wurtzite GaN was studied in PBEsol (remark: without LO-TO splitting), where its highest optical phonon frequency at Γ equals 675 cm⁻¹. In experiments on it, the highest zone-centre phonon is 692 cm⁻¹ (300 K, inelastic x-ray scattering).

Within PBE, ZrSe2 (Fm-3m) (remark: doubtful) is found to have a DOS within ~0.2 eV of EF of 0.460 states/eV per atom.

Within r2SCAN, a nanosheet of As₂STe₂ is found to have a calculated direct gap Eg,dir of 0.856 eV.

Within MACE-MPA-0 (machine-learned potential), ordered MgZr₀.₅Ti₀.₅O₃ (P4/mmm, #123) is found to have a lowest optical-branch frequency at the BZ center (negative for an imaginary mode) of -285.9 cm⁻¹.